PBE+D3(BJ) run on BiInSTe2 (Cm) finished: highest zone-centre vibration of the computed cell = 196.4 cm⁻¹
PBEsol run on ordered Hf0.5Ti0.5O2 (I41/a) finished: static dielectric constant = 31.2 [measured: Hf0.5Ti0.5O2 (alloy, Pbcn): static permittivity 33 (293 K, dielectric measurement at 1 kHz)]
vdW-DF-C09 run on hcp La (P63/mmc) finished: density of states within about 0.4 eV of the Fermi level = 1.821 states/eV per atom
PBE run on ThCr2Si2-type ScCo2Si2, (100)-oriented surface, 3.7 Å thin film (remark: doubtful: it includes the strain energy of another functional's geometry) finished: surface energy = 2.18 J/m2
PBEsol run on hafnium cobalt nickel silicide (HfCoNiSi2) (C2/m), neutral vacant hafnium site, 30-atom supercell finished: density of states within about 0.4 eV of the Fermi level = 0.617 states/eV per atom
PBE+D4 run on MgZn4Te5 (Cm), neutral Te vacancy (site 4 of 5), 30-atom cell, from the pure elements (remark: doubtful: it includes the strain energy of another functional's geometry) finished: formation energy = 3.06 eV
WC run on HfZrSi2 (P21/m), (010) surface, 7.6 Å film finished: work function = 3.64 eV
PBEsol run on niobium vanadium selenide (Nb4VSe8) (P63/mmc), phosphorus-for-selenium substitution (3-fold site), substituted fraction x = 1/16 finished: substitution energy = 1.28 eV
PBE run on Li2TaNbO6 (R3), Hf substituting for Nb, 1 in 4 (remark: doubtful) finished: net spin moment of the cell = 0.998 μB
TPSS run on Ge2PbC3 (P3m1), neutral oxygen at an interstitial site, 24-atom simulation cell, with respect to the elemental phases (remark: doubtful: it includes the strain energy of another functional's geometry) finished: formation energy = -0.85 eV
PET-OMat-S (machine-learned potential) run on Sn2Si3C4Ge (P3m1) finished: lowest optical phonon at the zone centre (negative if imaginary) = 71.92 cm⁻¹
non-SCC DFTB (tight binding) run on low quartz (silica), (0001)-oriented surface, 5.5 Å thin film finished: surface energy = 1.60 J/m2 [measured: SiO2 (quartz, P3121): mean surface energy 0.78 J/m² (powder)]
PBE0 run on NaSi2N3 (Cm), neutral vacant sodium site, 36-atom supercell (remark: doubtful) finished: net spin moment of the cell = 0.250 μB, largest spin moment on one atom = 0.081 μB
r2SCAN run on Ga6N5P (P3m1) finished: lattice constant a = 3.285 Å, lattice constant c = 16.29 Å
PBEsol run on vanadium nickel silicide (VNiSi) (F-43m), neutral vacant vanadium site, 24-atom supercell finished: net spin moment of the cell = 1.664 μB, largest spin moment on one atom = 0.206 μB
LDA run on titanium tantalum silicide (TiTaSi4) (Pmma), (100)-oriented surface, 5.3 Å thin film finished: density of states within about 0.2 eV of the Fermi level = 0.414 states/eV per atom
r2SCAN run on Si6SnC5 (P31m) finished: electron effective mass = 0.47 m_e
LDA run on ordered In0.5Al0.5Sb (R3m), cadmium-for-aluminum substitution, substituted fraction x = 1/7 finished: lattice constant a = 4.444 Å, lattice constant c = 21.96 Å, mean distance from the doped site to its 4 nearest neighbours = 2.757 Å, change in volume per atom = 0.563 %
PBEsol run on V3Si4As2 (C222), (001)-oriented surface, 19.3 Å thin film finished: density of states within about 0.2 eV of the Fermi level = 0.516 states/eV per atom
RPBE run on ordered HfS0.5SeTe0.5 (P3m1), neutral tellurium self-interstitial, 24-atom supercell (remark: doubtful) finished: density of states within about 0.4 eV of the Fermi level = 0.117 states/eV per atom
HSE06 run on hafnium zirconium sulfide (HfZr2S6), neutral vacant zirconium site in a sheet, 27-atom supercell (remark: doubtful) finished: ionization potential = 7.07 eV
PBE run on CuPt-ordered InGaSb2 (R3m), (11-20) surface, 4.5 Å film finished: calculated smallest direct gap = 1.441 eV [measured: bulk Ga0.5In0.5Sb (alloy, F-43m): band gap 0.43 eV]
LDA run on ordered SnS1.25Se0.75 (R3m) finished: lattice constant a = 7.357 Å, lattice constant c = 18.19 Å
r2SCAN run on GaAlAsSb (R3m), (11-20) surface, 4.2 Å film (remark: doubtful: it includes the strain energy of another functional's geometry) finished: surface energy = 0.53 J/m2
rSCAN run on ordered AlSb0.75As0.25 (P-43m) (remark: doubtful: it includes the strain energy of another functional's geometry) finished: formation energy = -0.35 eV/atom
PBE run on titanium (Ti), (111)-oriented slab, roughly 14 Å in thickness, outermost Ti sites occupied by Mo finished: work function = 4.79 eV
PBE run on platinum nickel silicide (PtNiSi2) (Pmn21), (100)-oriented surface, 10.6 Å thin film finished: work function = 4.87 eV
PBEsol run on Li-Ag compound LiAg3 (P63/mmc), copper-for-lithium substitution, 16.7% Cu-doped (remark: doubtful) finished: density of states within about 0.4 eV of the Fermi level = 0.252 states/eV per atom
LDA run on RbSn2AsBr2 (P-6m2), Se substituting for Br, 1 in 8 (remark: doubtful) finished: calculated widest gap near the Fermi level = 0.322 eV
PBEsol run on niobium vanadium carbide (NbVC) (P3m1), neutral vacant carbon site, 27-atom simulation cell, with respect to the elemental phases finished: formation energy = 2.63 eV
PBE run on ordered Cd0.4Hg0.2Zn0.4S (R3m), (11-20)-oriented surface, 6.1 Å thin film finished: ionization potential = 5.89 eV
LDA run on ordered Ge0.75Si0.25 (R-3m), (10-11)-oriented surface, 6.8 Å layer with hydrogen surface passivation finished: calculated smallest direct gap = 1.179 eV